Calculated properties

Se4SiSr2 in Ama2, no. 40 by HSEsol → computed E_gap 3.41 eV
GeIrTh in Pnma, no. 62, compare: mixture by GGA-PBE → V_atom (PBE) 20.71 Å^3/atom, GGA-PBE formation energy E_form -0.899 eV atom⁻¹
BaIn2 in P63/mmc, no. 194 by r2SCAN meta-GGA → mean atomic volume 33.2 Å^3/atom
NdO3Sm in Cm, no. 8 by r2SCAN meta-GGA (remark: 4f moments left out) → magnetic moment per atom 0.00 Bohr magnetons per atom
Au2Hg3S4 in I222, no. 23, no spin by r2SCAN+rVV10 → G-modulus 8 GPa, elastic modulus 24 GPa
CuRhCl4 in Imma by r2SCAN meta-GGA → magnetic moment per atom 0.09 Bohr magnetons per atom
Li8Sb2O8(O2) in P-1 by r2SCAN meta-GGA → mean atomic volume 9.6 Å^3/atom
I10RuY6 in P-1, no. 2 by r2SCAN+rVV10 → mean atomic volume 36.8 Å^3/atom
RbS in Immm by r2SCAN+rVV10 → mean atomic volume 36.4 Å^3/atom [experimental value: RbS (R-3m): volume = 39.38 Å³/atom (diffraction)]
Dy2PdPt3In2 in P-4m2 by GGA-PBE → ρ 13.14 g/cm3, Fermi-level density of states 0.46 per eV per atom
Mn3RuSc2 in P63/mmc, no. 194 by r2SCAN meta-GGA (remark: the magnetic order is undecided) → maximum local magnetic moment 3.27 Bohr magnetons, magnetization 0.00 T, absolute spin polarisation at the Fermi level 0.0 %, E(lowest non-FM order) − E(FM) -226.4 meV per magnetic atom
K3NaH4 in Pm-3m by HSE06 hybrid DFT → computed E_gap 3.25 eV
GeRhY in Pnma, no. 62 by r2SCAN meta-GGA → K0 127 GPa
AlCrLa2O6 in Fm-3m, no. 225 by r2SCAN meta-GGA → mean atomic volume 11.2 Å^3/atom
ClLi2P3W2 in P63/mmc, no. 194 by r2SCAN meta-GGA → ρ 6.91 g/cm3, E_compound − E_competing phases 13 meV per atom, crystal binding energy relative to isolated atoms 4.70 eV atom⁻¹, Fermi-level density of states 0.24 per eV per atom
MnMo2O4 in R-3m by r2SCAN+U → computed minimum vertical gap between the valence and conduction bands 3.06 eV
spinel ZnGa2O4 in Fd-3m by HSE06 hybrid DFT → computed minimum vertical gap between the valence and conduction bands 4.60 eV, ρ 6.17 g/cm3, E_compound − E_competing phases -51 meV per atom [experimental value: density = 6.1544 g/cm³]
AgBa2O3 in Immm, no. 71 by r2SCAN meta-GGA → computed minimum vertical gap between the valence and conduction bands 0.27 eV
strontium digermanide (SrGe2) in I41/amd, no. 141 by r2SCAN meta-GGA → mean atomic volume 25.4 Å^3/atom [experimental value: SrGe2 (P-3m1): volume = 25.11 Å³/atom (diffraction)]
CaO6Pb2Te in C2/c, no. 15 by r2SCAN meta-GGA → mean atomic volume 14.4 Å^3/atom
Li2MgSe4Si in Pc, no. 7 by HSE06 hybrid DFT → computed E_gap 3.81 eV
IrPSb in P21/c, no. 14, start: r²SCAN by G0W0 from r2SCAN → minimum direct G0W0 band gap (r2SCAN starting point) 1.49 eV, direct QP gap minus fundamental QP gap (G_0W_0 from r2SCAN) 0.01 eV
Fe4Ge3Ni5 in Imm2, no. 44 by r2SCAN meta-GGA → maximum local magnetic moment 3.01 Bohr magnetons, magnetization 1.05 T, absolute spin polarisation at the Fermi level 32 %, E(lowest non-FM order) − E(FM) 11.9 meV per magnetic atom
F6GeKLi in R3, no. 146 by HSEsol → computed E_gap 8.92 eV
Ac2FGe2 in Cmcm, no. 63 by r2SCAN meta-GGA → ρ 7.99 g/cm3, crystal binding energy relative to isolated atoms 4.87 eV atom⁻¹, Fermi-level density of states 0.253 per eV per atom
NaS2Tl in I4/mcm, no. 140, element: Na by r2SCAN, harmonic → min. optical phonon freq. at Γ (DFT-r2SCAN, neg. if imag.) 21 cm⁻¹, highest optical phonon frequency at the Gamma point calculated with r2SCAN without LO/TO splitting 316 cm⁻¹, DFT (r2SCAN) frequency of the lowest-lying period-doubling lattice mode (imaginary taken as negative) 15 cm⁻¹, largest-magnitude imaginary frequency in the r2SCAN phonon spectrum (shown as negative, 0 if none) 0 cm⁻¹, maximum phonon frequency (r2SCAN) 316 cm⁻¹, r²SCAN mean phonon frequency 143 cm⁻¹
Li7Ag5Se6 in C2 by r2SCAN meta-GGA → computed E_gap 1.35 eV
In2PbS4 in Pnma, no. 62 by r2SCAN+rVV10 → mean atomic volume 22.2 Å^3/atom [experimental value: volume = 22.13 Å³/atom (diffraction)]
thorium selenite (Th(SeO3)2) in C2/c, no. 15 by r2SCAN+rVV10 → ΔHf -1.98 eV atom⁻¹
α-Bi2Pd by r2SCAN meta-GGA → magnetic moment per atom 0.00 Bohr magnetons per atom
dithorium oxide phosphate (Th2O(PO4)2) in C2/m, no. 12 by r2SCAN meta-GGA → ΔHf -3.28 eV atom⁻¹
BiF3O2Tl4 in P4/nmm, no. 129 by r2SCAN+rVV10 → computed E_gap 0.93 eV